Calculations on SnS (tin(II) sulfide) (#62) with derived from a calculation of effective masses (r2SCAN on HSE06+D3's structure, without spin-orbit coupling) yield a mean hole mass within the layers in r2SCAN of 0.22 mₑ. Calculations on the calcium indium phosphide CaIn<sub>6</sub>P<sub>6</sub> (#166) (spin-unpolarized) with r2SCAN yield a theoretical least direct gap of 0.55 eV. Calculations on the mercury indium niobium fluoride Hg<sub>2</sub>InNbF<sub>6</sub> (#162) with r2SCAN+rVV10 yield a density of 6.79 g/cm³, an energy above competing phases of 60 meV/atom, a cohesive energy of 3.98 eV/atom and a states at Fermi level of 0.08 per eV per atom. With r2SCAN, we obtain for Nb<sub>5</sub>W intermetallic (#123) a volume of 17.6 Å³/atom. With r2SCAN, we obtain for the strontium copper silicide SrCuSi (#194) an energy of formation of -0.38 eV/atom. Calculations on the sodium copper niobium sulfide NaCu<sub>2</sub>NbS<sub>4</sub> (#111) with r2SCAN yield an energy of formation of -0.90 eV/atom. Calculations on the rubidium rhodium phosphide RbRhP (#129) with r2SCAN+rVV10 yield a density of 4.25 g/cm³, an energy above competing phases of -2 meV/atom, a cohesive energy of 4.10 eV/atom and a states at Fermi level of 0.51 per eV per atom. Calculations on the barium molybdenum phosphide BaMo<sub>2</sub>P<sub>2</sub> (#71) with r2SCAN yield a net moment of 0.00 μB/atom. With r2SCAN, we obtain for Fe2P-type Pt<sub>2</sub>Ge a density of 16.55 g/cm³, an energy above competing phases of 67 meV/atom, a cohesive energy of 5.42 eV/atom and a states at Fermi level of 0.18 per eV per atom. Calculations on MgTiRuSn (F-43m) with r2SCAN yield a theoretical Kane energy of the transition across the least direct gap of 0.13 eV. As measured, Sc2O3 (Ia-3) has a band gap of 6.0 eV (approximate). With r2SCAN, we obtain for cubic scandium(III) oxide (#206) a theoretical least direct gap of 4.44 eV. Calculations on Hg<sub>3</sub>As<sub>4</sub>O<sub>12</sub> (#162) with r2SCAN+rVV10 yield a volume of 13.6 Å³/atom. Calculations on AlHF<sub>4</sub> (#66) with HSE06 yield a theoretical least direct gap of 10.24 eV. Calculations on the rhenium beryllium aluminum silicide Re<sub>3</sub>BeAlSi<sub>4</sub> (#5) with time-dependent LDA yield a main peak of electron energy loss by TDDFT of 22.5 eV. With PBE, we obtain for the lutetium bromide LuBr<sub>2</sub> (#194) a theoretical least direct gap of 0.95 eV. When HfSe2 (1T, P-3m1) is measured, the smallest direct gap is 2.02 eV (reflectivity). Calculations on HfSe2 (R-3m) with HSE06 yield a theoretical least direct gap of 2.26 eV. With r2SCAN+rVV10, we obtain for TlCs<sub>2</sub>Po<sub>6</sub> (#139) a net moment of 0.00 μB/atom. With HSE06, we obtain for the titanium tantalum oxide TiTa<sub>2</sub>O<sub>7</sub> (#8) a theoretical least direct gap of 4.11 eV. With r2SCAN, we obtain for RuPd<sub>2</sub>Al<sub>3</sub> intermetallic (#164) a volume of 13.8 Å³/atom. With HSE06, we obtain for NaN<sub>3</sub> (sodium azide) (#187) a theoretical band gap of 4.63 eV. With HSE06, we obtain for the strontium magnesium hydride SrMgH<sub>4</sub> (#36) a theoretical least direct gap of 4.21 eV. Calculations on Zr2N (P42/mnm) with r2SCAN yield a volume of 16.1 Å³/atom. Calculations on the bismuth zinc telluride BiZnTe (#166) with HSE06 with spin-orbit coupling yield a band gap by HSE06 with spin-orbit coupling of 0.00 eV and a topological band gap by HSE06 of 0.00 eV. Calculations on the potassium silver chloride K<sub>2</sub>Ag<sub>3</sub>Cl (#150) with vdW-DF3-opt2 yield a density of 3.94 g/cm³, an energy above competing phases of 99 meV/atom and a states at Fermi level of 0.25 per eV per atom.